HSE12 gives NbGa [Cmcm] a computed band-gap energy of 0.00 eV. OFR2 predicts that Zr3AlC [Pm-3m] has a computed band-gap energy of 0.00 eV. AM05 predicts that Pb3Se4 [C2/m] has a computed band-gap energy of 0.00 eV. GGA-PBEsol predicts that NiPt3Co4 [C222] has a computed band-gap energy of 0.00 eV. PBEsol+DMFT predicts that Nb3Co2In3 [P-62m] has a computed band-gap energy of 0.00 eV. GGA-PBEsol gives CdZn2In2O6 [R3m] (-1.5% biaxial strain in the (11-20) plane) a computed band-gap energy of 0.42 eV. Experiment gives SbBiTeSe2 (tetradymite solid solution, R-3m) a band gap of 0.3 eV (77 K, scanning tunneling spectroscopy). rVV10 predicts that SbBiTeSe2 [Cm] has a computed band-gap energy of 0.42 eV. DFT-LDA gives LiPtGa2 [Fm-3m] (on the lattice of LiPtAl2) a computed band-gap energy of 0.00 eV. Experimentally, unstrained GaAs (phase not stated) has a band gap of 1.43 eV (E0 gap). TPSSh predicts that wurtzite GaAs (+1.5% biaxial strain in the (11-20) plane) has a computed band-gap energy of 0.86 eV. DFT-LDA gives BaSrPtO3 [C2/m] a computed band-gap energy of 0.25 eV. Experiment gives CdSiP2 (I-42d) a band gap of 2.2 eV. r2SCAN0 gives chalcopyrite CdSiP2 a computed band-gap energy of 2.80 eV. HSE predicts that Li2CaOTe [P4/mmm] (on the lattice of Li2CaOSe) has a computed band-gap energy of 2.40 eV. HSE predicts that Bi2O2S [P-3m1] (+1% biaxial strain in the (0001) plane) has a computed band-gap energy of 2.37 eV. r²SCAN predicts that V2In [I4/mmm] (-3% biaxial strain in the (001) plane, other dimensions held) has a computed band-gap energy of 0.00 eV. EV93 gives BaZnO2 [P3_121] a computed band-gap energy of 2.87 eV. HSE gives LaIrZn [P-6m2] (+0.8% uniaxial strain along [1-100]) a computed band-gap energy of 0.00 eV.